Calculated properties

According to DD-PBE0+SOC, Cs3AsO4 (P63) has a computed energy band gap of 6.18 eV. At the HSE06 hybrid DFT level, TaW2B6 (R-3m) (-1.5% uniaxial strain along [11-20]) shows a computed energy band gap of 0.00 eV. According to r²SCAN0, Li₂HfN₂ (P-3m1) has a computed energy band gap of 3.96 eV. According to optB86b-vdW, CsGaSe₂ (C2/c) has a computed energy band gap of 2.43 eV. According to PBEsol+D3(BJ), MgZnSn2As4 (I-4) has a computed energy band gap of 0.27 eV. As measured, YTaN2O (alloy, Pnma) has a band gap of 2.1 eV (diffuse reflectance). At the DFT (PBEsol) level, YTaN₂O (Pmc2₁) shows a computed energy band gap of 1.37 eV. At the HSE06 hybrid DFT level, Rb₄HICl₂ (Cmmm) shows a computed energy band gap of 4.85 eV. According to DFT-LDA, InGa2AlSb4 (I-4) (+2% uniaxial strain along [110]) (remark: doubtful: the gap is so narrow that the bands may be crossed or inverted) has a computed energy band gap of 0.02 eV. According to HSE06 hybrid DFT, ordered Cd₀.₇₅Hg₀.₂₅S₀.₅Te₀.₅ (R3m) has a computed energy band gap of 0.49 eV. At the HSE06 hybrid DFT level, BaCuScSe₃ (P2₁/m) shows a computed energy band gap of 1.22 eV. According to r²SCANh, RbZnP (P63/mmc) (on the lattice of KZnP) has a computed energy band gap of 1.75 eV. Measurements on Sc2O3 (bixbyite, Ia-3) find a band gap of 6.3 eV. At the evGW0@r²SCAN level, Gd2S3-type Sc2O3 (Pnma) shows a computed energy band gap of 4.48 eV. According to HSE06 hybrid DFT, BaLaBS₄ (C2/m) has a computed energy band gap of 2.99 eV. At the HSE06 hybrid DFT level, B₃GaAlSb₅ (R3m) shows a computed energy band gap of 0.32 eV. According to DD-PBE0+SOC, MgV2O6 (C2/m) has a computed energy band gap of 4.97 eV. Measurements on In0.75Al0.25P (alloy, P63mc) find a band gap of 2.05 eV (nanostructure, 300 K, cathodoluminescence). According to r2SCAN meta-GGA, ordered In₀.₇₅Al₀.₂₅P (Pmm2) (with the lattice vectors of In₃AlAs₄) has a computed energy band gap of 0.95 eV. According to HSE06 hybrid DFT, BaMgPt₂In (F222) has a computed energy band gap of 0.00 eV. According to PBEsol+DMFT, Ru3RhAl4 (Cmmm) has a computed energy band gap of 0.00 eV. According to HSE06 hybrid DFT, Ba4SeS2Te (Pmmm) (+1.5% uniaxial strain along [001], other dimensions held) has a computed energy band gap of 2.67 eV. At the r2SCAN meta-GGA level, Sb₂AsS₂ (C2/m) (under 2 GPa) shows a computed energy band gap of 0.18 eV. At the HSE06 hybrid DFT level, CdSiN2 (I-42d) (-2.25% biaxial strain in the (001) plane, other dimensions held) shows a computed energy band gap of 3.30 eV. At the ωB97X level, ordered SrSe₀.₇₅Te₀.₂₅ (I4/mmm) shows a computed energy band gap of 7.17 eV. Experimentally, unstrained HgO (montroydite, Pnma) has a band gap of 1.9 eV. At the evGW0@r²SCAN level, montroydite (HgO) (Pnma) (-2% biaxial strain in the (001) plane) shows a computed energy band gap of 2.85 eV. At the HSE06 hybrid DFT level, Sn₃PbCl₈ (Cm) shows a computed energy band gap of 3.76 eV.